Calculated properties

| formula | space group | system | theory | heat of formation [eV per atom] | observed |
|---|---|---|---|---|---|
| B20 RuGe | P213 | - | HSEsol | -0.5 | - |
| La5Ge3 | P63/mcm | - | BEEF-vdW | -0.7 | - |
| hexagonal LaBr3 | - | - | revPBE | -2.0 | formation enthalpy = -907.3 kJ/mol (powder, 298.15 K, solution calorimetry in HCl) |
| SbSBr | Pnma | - | r²SCAN0 | -0.5 | - |
| vysotskite (PdS) | P42/m | - | PET-OMat (a learned potential that was trained on PBE), at its own relaxed structure and not DFT's | -0.4 | formation enthalpy = -75 kJ/mol |
| rhombohedral Sb2Te3 | - | - | SCAN | -0.1 | formation enthalpy = -56.5 kJ/mol (rhombohedral, 298 K) |
| KAsSe2 | Cc | - | BEEF-vdW | -0.7 | - |
| pyrochlore Y2Ti2O7 | Fd-3m | - | revPBE | -3.2 | formation enthalpy = -3874 kJ/mol (298 K) |
| KEuPSe4 | P21/m | - | vdW-DF-cx | -1.0 | - |
| OsGe2 | C2/m | on the r2SCAN structure | RPA | -0.1 | - |
| Li(H2SeO3)(HSeO3) | Pc | - | rVV10 | -1.1 | formation enthalpy = -1371.7 kJ/mol (single crystal, 298.15 K, solution calorimetry) |
| A15 V3Si | Pm-3n | - | rVV10 | -0.4 | formation enthalpy = -36 kcal/mol (298 K) |
| TbB4 | P4/mbm | - | rev-vdW-DF2 | -0.6 | - |
| LiCu3TiS4 | P-43m | - | r2SCAN | -1.0 | - |
| Ta4AlC3 MAX phase | - | - | r²SCAN, corrected for spin-orbit coupling | -0.7 | - |
| cervantite (SbO2) | - | - | PBE+D3 | -1.4 | formation enthalpy = -214 kcal/mol for Sb2O4 (orthorhombic, 298 K) |
| HfAu2 | I4/mmm | - | revPBE+D3 | -0.6 | - |
| rock-salt YS | Fm-3m | - | SCAN | -2.3 | - |
| L12 PtCu3 | - | - | r2SCAN | -0.2 | formation enthalpy = -43.2 kJ/mol |
| ZrSi2 | Cmcm | - | vdW-DF3-opt2 | -0.7 | formation enthalpy = -159.41 kJ/mol (298 K) |
| η-TiNi3 | P63/mmc | - | OFR2 | -0.5 | formation enthalpy = -138.8 kJ/mol (298 K) |
| Ba3Zr2S7 | P42/mnm | - | LAK | -2.2 | - |
| EuIrGe3 | I4mm | - | PBE+D3 | -0.6 | - |
| orthorhombic GeS2 | Fdd2 | - | optB86b-vdW | -0.3 | GeS2 (phase not stated): formation enthalpy = -0.4332 eV/atom (298 K) |